Computed values

formula & space group & theory & ion-clamped dielectric constant (r²SCAN) & measured \\
\hline
NaMgPO4·H2O & Pmn21 & r²SCAN & 2.42 & - \\
YLuCl₆ & R3 & r²SCAN & 2.87 & - \\
potassium tetrafluoroargentate(III) & I4/mcm & r²SCAN & 2.38 & - \\
NbCu₂TlS₄ & Ama2 & r²SCAN & 6.79 & - \\
rhodium(III) oxide & Fddd & r²SCAN & 12.79 & - \\
KCs₂P & P6₃/mmc & r²SCAN & 6.63 & - \\
BiKP₂O₇ & P1 & r²SCAN & 2.88 & - \\
In₂AgS₃Cl & R-3m & r²SCAN & 5.98 & - \\
Tl2SnF6 & P-3m1 & r²SCAN & 2.89 & - \\
bismoclite (bismuth oxychloride) & - & r²SCAN & 5.58 & - \\
Li2SrSn & P63mc & r²SCAN & 12.51 & - \\
YAP (yttrium orthoaluminate) & - & r²SCAN & 3.84 & electronic permittivity 3.625 (orthorhombic distorted perovskite (Pbnm), single crystal, along b, 300 K, spectroscopic ellipsometry) \\